With PBEsol, we obtain for LiBeP (#129) an average volume per atom of 13 Å3/atom. In the lab, it shows a volume of 13.15 Å³/atom (diffraction). With PBEsol, we obtain for CuAu-ordered InGaP2 (P-4m2) (-1.5% biaxial strain in the (001) plane) a Hill shear modulus of 40.48 GPa, a modulus of elasticity (Hill average) of 104.1 GPa, an elastic stiffness constant C11 of 144.6 GPa, an elastic stiffness constant C12 of 34.50 GPa and an elastic stiffness constant C13 of 61.13 GPa. With MACE-MPA-0 (machine-learned potential), we obtain for TaNbC2 (P4/mmm) (remark: without LO-TO splitting) an ω_max(Γ) of 538 cm-1. With PBEsol, we obtain for bcc V (P = 12 GPa) an average volume per atom of 12 Å3/atom. In the lab, V (Im-3m) at ambient pressure shows a volume of 13.89 Å³/atom (diffraction). With PBEsol, we obtain for KScTe2 (R-3m) a min. optical phonon freq. at Γ (imag. as negative) of 92.75 cm-1. Calculations on ordered KBr0.5Cl0.5 (#123) with PET-OMAD-S (machine-learned potential) yield a bulk modulus K of 16 GPa. Calculations on SnSiO4 (I-4) with r2SCAN yield a calculated energy band gap of 3.9 eV. Calculations on ordered Si0.5Ge0.25Sn0.25 (#115) (ε_biax = -2% in the (001) plane) with LDA yield a strain energy of 7.866 meV per atom and an average in-plane normal stress (+ tensile, − compressive) of -2.732 GPa. With HSE06@PBE, we obtain for 2H-SiC (#186) (ε_biax = -1.5% in the (10-10) plane) a calculated direct gap E_g,dir of 5.002 eV. As measured, unstrained SiC (3C, F-43m) has a smallest direct gap of 6.0 eV (298 K). With PBE, we obtain for CaCP2 (R-3m) (remark: doubtful: it includes the strain energy of another functional's geometry) an E_form of -0.1 eV atom⁻¹. Calculations on rock-salt InSe (#225) with PBEsol yield an average volume per atom of 24 Å3/atom. Calculations on ordered Ga0.25Sc0.25In0.5N (#119) with MACE-MPA-0 (machine-learned potential) yield an E_form of -0.3 eV atom⁻¹. With PBEsol, we obtain for NiAs-type PtSn (P63/mmc) (-3.6% biaxial strain in the (0001) plane, other dimensions held) a D(E) averaged from about 0.2 eV below to about 0.2 eV above E_F of 0.343 states/eV per atom, a Fermi-surface average of v_F of 9.823 10⁵ m/s, an orientationally averaged unscreened plasma frequency of 7.542 eV, an ab-plane unscreened plasma frequency of 8.175 eV, a bare c-axis plasma frequency ω_p,c of 6.082 eV and a ρ × λ (directional average) of 9.885 10⁻¹⁶ Ω m². Calculations on silver subfluoride (Ag2F) (#164) (+2% [1-100] uniaxial strain) with RPBE yield an average volume per atom of 17 Å3/atom. When unstrained Ag2F (P-3m1) is measured, the volume is 14.56 Å³/atom (diffraction). Calculations on beta-Sn (I41/amd) with PET-MAD-S 1.6 (machine-learned potential) yield an average volume per atom of 28 Å3/atom. Experiment gives it a volume of 27.05 Å³/atom (diffraction). With PBEsol, we obtain for ordered CdSe0.25S0.75 (#215) an E_form of -0.6 eV atom⁻¹. Calculations on GaAlN2 (R3m) (at 3 GPa) with HSE06@PBE yield a calculated energy band gap of 4.2 eV. With PBEsol, we obtain for B2 AuZn (remark: doubtful) a Fermi-surface average of v_F of 16.05 10⁵ m/s. Calculations on Ba-I (-2.4% [111] uniaxial strain) with PBEsol yield a phonon contribution to the basal-plane electrical resistivity at 300 K of 30.12 μΩ cm, a c-axis electron-phonon resistivity at 300 K of 31.26 μΩ cm, an electron-phonon coupling constant λ of 0.285 and an electronic MFP λ_e (T = 300 K) of 8.913 nm. Measurements on unstrained Ba (bcc, Im-3m) find a resistivity of 36 μΩ cm (273 K) and a resistivity of 35.9 μΩ cm (293 K). Calculations on AlPO4 (#82) with PBEsol yield an average volume per atom of 16 Å3/atom. Experiment gives AlPO4 (P3121) a volume of 12.89 Å³/atom (diffraction). Calculations on CsI (Fm-3m) with PBEsol yield a ν_H of 0.307, a polycrystalline longitudinal elastic wave velocity v_l of 2.030 km s⁻¹, a S-wave velocity of the polycrystalline material of 1.071 km s⁻¹ and a Debye temperature (elastic) of 93.22 K. As measured, CsI (CsCl structure, Pm-3m) has a transverse speed of sound of 1.267 km/s (polycrystal, derived from elastic constants and density, VRH average). As measured, CsI (CsCl type, Pm-3m) has a Poisson's ratio of 0.26 and a longitudinal speed of sound of 2.225 km/s (286 K, Hill average from single-crystal constants, ultrasonic pulse). As measured, CsI (Pm-3m) has a Debye temperature of 124 K (single crystal). With PBEsol, we obtain for ordered AlP0.5As0.5 (#156) (ε_biax = -2.4% in the (11-20) plane) a hole effective mass (harmonic mean over directions) of 0.347 m0, a strain energy of 12.17 meV per atom and an average in-plane normal stress (+ tensile, − compressive) of -3.680 GPa. Calculations on half-Heusler LiAlGe with PBEsol yield a bulk modulus K of 60 GPa. Calculations on CdZn2S2Se (#119) with PBEsol yield a bulk modulus K of 68 GPa.